Computed values

Q: What does MACE-MPA-0 (machine-learned potential) give for Ti3Fe3Ir3InGa2 (space group Imm2)?
A: The bulk modulus is 176 GPa.

Q: What does LDA give for ScCdGa (space group P-6m2)?
A: The formation energy is -0.45 eV per atom.

Q: What does HSE06 give for GeS2 (space group Ibam)?
A: The calculated band gap is 3.02 eV.
In experiments on GeS2 (amorphous), the optical gap is 3.07 eV.

Task: estimate the AM05 result for Ti4ZnInN2 (space group P-6m2) (-2% uniaxial strain along [1-100]).
Answer: calculated band gap 0.00 eV

Task: estimate the PET-OMAD-S (machine-learned potential) result for In4AlN5 (space group I-4m2).
Answer: elastic constant C44 79.84 GPa, Poisson's ratio (Hill average) 0.321, Vickers hardness (empirical estimate) 8.771 GPa, longitudinal speed of sound in a polycrystal 5.852 km/s, transverse speed of sound in a polycrystal 3.007 km/s and elastic Debye temperature 412.3 K

Task: estimate the sX-LDA result for CdSiP2 (space group Pna21) (on the lattice of ZnSiP2).
Answer: calculated band gap 2.09 eV
Measurements on unstrained CdSiP2 (I-42d) find a band gap of 2.2 eV.

Q: What does SG4 give for NaCuC2 (space group P4/mmm) (remark: without LO-TO splitting)?
A: The highest zone-center phonon is 1973 cm⁻¹.

Task: estimate the r2SCAN result for Ag2Ga2GeO6 (space group C2/m) (at 9 GPa).
Answer: lowest optical phonon at the zone centre (negative if imaginary) 41.60 cm⁻¹

Q: What does PBEsol give for CdSc2SeTe3 (space group P1)?
A: The calculated smallest direct gap is 1.733 eV.

Task: estimate the HSE06 result for SrRhSn (space group P4/nmm).
Answer: bulk modulus 53 GPa

Q: What does MACE-MPA-0 (machine-learned potential) give for MoNi6Zn (space group P4/mmm)?
A: The shear modulus (Hill average) is 94.32 GPa, the Young's modulus (Hill average) is 243.2 GPa, the elastic constant C11 is 278.4 GPa, the elastic constant C12 is 152.4 GPa, the elastic constant C13 is 145.7 GPa and the elastic constant C33 is 287.9 GPa.

Task: estimate the LDA result for Cd3HgS2Te2 (space group P3m1).
Answer: elastic constant C44 11.98 GPa, Poisson's ratio (Hill average) 0.370, longitudinal speed of sound in a polycrystal 3.411 km/s, transverse speed of sound in a polycrystal 1.548 km/s and elastic Debye temperature 169.3 K